Formula; Space group; Functional; Result; expt.
tetragonal Pd7BiSb2 (palladium bismuth antimonide); I4/mmm, #139; r2SCAN; "interband ε2 at 3 eV 9.8; interband ε2 at 5 eV 6.0"; -
rhombohedral SrIn2SnO6 (strontium indium tin oxide); R3, #146; r2SCAN; "number of electrons in occupied 5s states per In atom 0.6; occupied In 5s band center relative to the valence band maximum -4.59 eV; number of electrons in occupied 5p states per In atom 0.7; occupied In 5p band center relative to the valence band maximum -2.61 eV; number of electrons in occupied 5s states per Sn atom 0.7; occupied Sn 5s band center relative to the valence band maximum -5.73 eV"; -
TmRuB2; Pnma; r2SCAN; bulk elastic modulus 203 GPa; -
tetragonal intermetallic MgNb3Ir4; P4/mmm, #123; r2SCAN; bulk elastic modulus 219 GPa; -
monoclinic Sr2Ni5B4 (strontium nickel boride); C2/m, #12; r2SCAN; average volume per atom 12.7 Å³ per atom; -
V2O3; P1; HSE06; highest V on-site moment magnitude within atom-centered spheres 1.50 μ_B; V2O3 (C2/c): ordered moment = 1.2 μB (for V, neutron diffraction)
Ba3In2TeO9; Immm; r2SCAN; "mh* along a 0.43 m0; hole effective mass along the c axis 21 m0"; -
orthorhombic Tl2AgZnBr5 (thallium silver zinc bromide); Cmc21, #36; r2SCAN+rVV10; average volume per atom 29.5 Å³ per atom; -
C10H10AuCl5N2; Ibam; r2SCAN+rVV10; "E above hull 183 meV per atom; cohesive energy of the solid 4.54 eV/atom; ρ_calc 2.48 g/cm^3; heat of formation with spin-orbit effects included -0.238 eV/atom"; -
monoclinic C10H14AgNO6S; P21, #4; r2SCAN+rVV10; "mean Bader charge on silver atoms 0.68 e; mean Bader charge on carbon atoms -0.01 e; mean Bader charge on oxygen atoms -1.32 e; mean Bader charge on nitrogen atoms -1.25 e; mean Bader charge on hydrogen atoms 0.37 e; mean Bader charge on sulfur atoms 3.38 e"; -
Y6CrGe2S14; P1; r2SCAN; "number of electrons in occupied 3p states per S atom 4.7; occupied S 3p band center relative to the valence band maximum -4.05 eV"; -
orthorhombic KMgGaF6 (potassium magnesium gallium fluoride); Imma, #74; r2SCAN; effective mass of electrons 0.58 m0; -
orthorhombic intermetallic SrCa6Mg; Amm2, #38; r2SCAN; average volume per atom 41.8 Å³ per atom; -
trigonal Ba3BiSn2O9 (barium bismuth tin oxide); P-3m1, #164; r2SCAN; "shortest Sn–O bond length 2.07 Å; shortest Bi–O bond length 2.18 Å; shortest Ba–O bond length 2.98 Å"; -
Tl2Ce2TiS6; C2/m; r2SCAN+rVV10; "electron density-of-states effective mass 6.7 m0; CB effective density of states at room temperature 4.3e+20 cm^-3; splitting between the lowest CB and the next like-spin CB 0.02 eV; hole density-of-states effective mass 31 m0; 300 K effective density of valence-band states NV 4.4e+21 cm^-3; ΔE to next VB (same spin) 1.02 eV"; -
BaAuZn2P; I4mm; r2SCAN; bulk resistivity times mean free path along the axis where the product is largest 97.4 ×10⁻¹⁶ Ω m²; -